Calculated properties

We ran r2SCAN+U on rhombohedral OsFe5Ni2O12 (space group R32) and found that its formation enthalpy is -1.49 eV atom⁻¹.

When cubic NiH (space group Pm-3m) is calculated with DFT-PBE, the ρ is 6.77 g/cm3, the signed distance to the hull of all other phases (positive above) is 76 meV atom⁻¹, the atomisation energy per atom is 3.47 eV atom⁻¹ and the density of states at the Fermi energy is 0.59 per eV per atom.

We ran DFT-PBE on Cd2CrO4 (space group Fd-3m) and found that its formation enthalpy is -1.32 eV atom⁻¹.

We ran DFT-r2SCAN on Ti3Ni (space group I-42m) and found that its calculated band gap is 0.00 eV.

When monoclinic Cd5B3O9Cl (space group Cm) is calculated with DFT-HSE06, the calculated minimum direct band gap is 3.63 eV.

When tetragonal YLiCl4 (space group I41/a) is calculated with r2SCANh, the volume per atom is 22.5 A^3/atom.

We ran DFT-r2SCAN on ZrNi4Sn (space group F-43m) and found that its net magnetization is 0.11 Bohr magnetons per atom.

When tetragonal VOF2 (space group I41) is calculated with r2SCAN+U, the ρ is 2.42 g/cm3. In experiments on VOF2 (phase not stated), the density is 3.396 g/cm³ (293 K, pycnometry).

We ran DFT-r2SCAN on tetragonal ordered BaRh2As1.5P0.5 (space group P4mm) and found that its net magnetization is 0.00 Bohr magnetons per atom.

We ran diffusion Monte Carlo on cohesion (with LDA's fixed nodes, against r2SCAN+rVV10) on β-TeO3 and found that its change in cohesive energy on going from DFT to diffusion QMC is -0.48 eV atom⁻¹.

We ran DFT-r2SCAN on GdWMoB6 (space group Pmma) and found that its maximum magnetic moment on an individual atom is 6.93 μ_B, its magnetization is 0.88 T, its modulus of the electron spin polarization P(E_F) is 1 % and its min(E_non-FM) − E_FM is 5 meV per magnetic atom.

When tetragonal CoKAs (space group P4/nmm) is calculated with r2SCAN+rVV10, the volume per atom is 25.2 A^3/atom.

When Hg3Ga2S2Cl8 (space group P-3m1) is calculated with DFT-PBE, the net magnetization is 0.00 Bohr magnetons per atom.

When tetragonal GaPd3 (space group I4/mmm) is calculated with DFT-PBE, the modulus of elasticity in shear is 28.3 GPa and the Young's modulus of elasticity is 80 GPa.

When monoclinic IrMnCaO6 (space group P21) is calculated with r2SCAN+rVV10, the formation enthalpy is -1.70 eV atom⁻¹.

When cubic PtFe4Zr (space group F-43m) is calculated with DFT-r2SCAN, the formation enthalpy is -0.29 eV atom⁻¹.

We ran DFT-PBE on orthorhombic PtBaS (space group Pnma) and found that its net magnetization is 0.00 Bohr magnetons per atom.

When rhombohedral HgSrO2 (space group R-3m) is calculated with DFT-r2SCAN, the bulk elastic modulus is 63 GPa.

We ran DFT-r2SCAN on Rb2Sr(O2)2 (space group Ibam) and found that its net magnetization is 0.00 Bohr magnetons per atom.

We ran r2SCAN+U on monoclinic TaCrO4 (space group P21/c) and found that its volume per atom is 10.9 A^3/atom.

We ran DFT-PBE on Cr2Ta4O13 (space group C2/m) and found that its formation enthalpy is -2.61 eV atom⁻¹.

When tetragonal ordered Cs0.5Li0.5MgBi (space group P4/nmm) is calculated with HSEsol, the volume per atom is 31.1 A^3/atom.

We ran r2SCAN+U on orthorhombic MnNiF8 (space group Imm2) (remark: the magnetic order is undecided) and found that its net magnetization is 0.30 Bohr magnetons per atom.

When beta-HfNBr is calculated with r2SCAN+rVV10, the calculated minimum vertical gap of the isolated monolayer minus its band gap is 0.42 eV, the single-layer E_vac − E_VBM (E_vac − E_F for a metal) is 6.55 eV, the vacuum potential step across an isolated monolayer is 0.00 eV, the calculated ΔE_g (free-standing 1L − bulk) is 0.22 eV and the isolated-layer net areal moment density m/A is 0 μB per nm².

We ran DFT-r2SCAN on orthorhombic IrGaO4 (space group Cmmm) (spin polarisation off) and found that its formation enthalpy is -1.31 eV atom⁻¹.

When orthorhombic WRb2O4 (space group Fddd) is calculated with DFT-PBE, the volume per atom is 23.1 A^3/atom. Experimentally, WRb2O4 (C2/m) has a volume of 20.38 Å³/atom (diffraction).

We ran DFT-r2SCAN on cubic Ni4MnY (space group F-43m) and found that its volume per atom is 13.6 A^3/atom.

We ran r2SCAN+U on NiMn2F6 (space group C2/c) and found that its formation enthalpy is -2.71 eV atom⁻¹.

We ran r2SCAN+rVV10 on monoclinic ReBe3ZnN5 (space group Cc) and found that its ρ is 6.14 g/cm3, its signed distance to the hull of all other phases (positive above) is 58 meV atom⁻¹ and its atomisation energy per atom is 5.18 eV atom⁻¹.

When tetragonal ZnRu2Li3P3 (space group P4/nmm) (spin polarisation off) is calculated with DFT-r2SCAN, the formation enthalpy is -0.71 eV atom⁻¹.

When orthorhombic Cu3AsS4 is calculated with HSEsol, the formation enthalpy is -0.33 eV atom⁻¹. Measurements on it find a formation enthalpy of -172.2 kJ/mol (powder, 298 K, EMF).

We ran r2SCAN+rVV10 on trigonal Ca2SrBr6 (space group P321) and found that its volume per atom is 33.4 A^3/atom.